orthorhombic K2Au2Se3S [Amm2] was studied in HSE06, where its calculated band gap E_g equals 1.7 eV.
Measurements on unstrained SrPbO3 (Pnma) find a band gap of 1.76 eV (optical). Within HISS+SOC, SrPbO3 [R-3] (on the lattice of BaPbO3) is found to have a calculated minimum vertical band gap of 3.481 eV.